- cinnabar-type HgTe: PET-OMAD-S (machine-learned potential) volume 29.9 Å^3/atom [measured: HgTe (F-43m): volume 34.01 Å³/atom (diffraction)]
- WMoS2Se2 in Pm: r2SCAN+D3(BJ) volume 19.3 Å^3/atom
- Al3As2Sb in P3m1, biaxial ε∥ = -1%, (0001) plane: PBE0@PBE calculated min. direct gap 1.805 eV
- CoAgGe2 in Pmn21: DFT (PBEsol) volume 15.2 Å^3/atom